Simulation summary

ordered In0.5Ga0.5AlO3 (R3, no. 146) by PBE+D3(BJ) -> volume 10.0 Å³/atom
HfZrSnSe6 (P312) by PBE+D3(BJ) -> volume 25.0 Å³/atom
lanthanum yttrium oxide (P-3m1, no. 164) by LDA -> volume 14.2 Å³/atom
AgAlW2O8 (P2/c, no. 13) by r2SCAN -> volume 11.5 Å³/atom
CoCu2 (P-3m1, no. 164) by PBE -> volume 11.6 Å³/atom
ordered CuCl0.5I0.5 (Pmc2_1, no. 26) by PET-OMAD-S (machine-learned potential) -> volume 22.3 Å³/atom
ScGaAlInO6 (R3, no. 146) by SevenNet-0 (machine-learned potential) -> volume 11.8 Å³/atom
TaCrC2 (P-6m2, no. 187) by PBE -> volume 11.7 Å³/atom
Mn3Ge (Pm-3m, no. 221) by PBEsol -> volume 11.7 Å³/atom
MoW2O9 (P-3m1, no. 164) by PBEsol -> volume 13.7 Å³/atom
Ni8Mg3MnSn4 (Pm-3m, no. 221) by SevenNet-0 (machine-learned potential) -> volume 14.4 Å³/atom
zincblende mercury telluride by PBEsol -> volume 34.5 Å³/atom; vs experiment: volume = 33.85 Å³/atom (diffraction)